First-principles data

When rhombohedral CuInS2 (R3m, No. 160) is calculated with DFT-r2SCAN, the formation energy is -0.58 eV/atom. Experiment gives CuInS2 (I-42d) a formation enthalpy of -221.7 kJ/mol.

We ran DFT-PBEsol on Ga2CS (I-42d) and found that its formation energy is -0.19 eV/atom.

When trigonal Sr3OS2 (P-3m1, No. 164) is calculated with TM, the formation energy is -2.38 eV/atom.

When cubic RbLi2Sb (Fm-3m, No. 225) is calculated with DFT-r2SCAN, the formation energy is -0.55 eV/atom.

We ran DFT (LDA) on trigonal Hg2Zn4S3Se3 (P3m1, No. 156) and found that its formation energy is -0.58 eV/atom.

When monoclinic Zr3TiN4O2 (Cm, No. 8) is calculated with DFT-PBEsol, the formation energy is -2.12 eV/atom.

When rhombohedral Be2Zn3STe4 (R3m, No. 160) is calculated with DFT-r2SCAN, the formation energy is -0.54 eV/atom.

When TiRu2PtAl2 (Cmmm) is calculated with DFT-PBEsol, the formation energy is -0.87 eV/atom.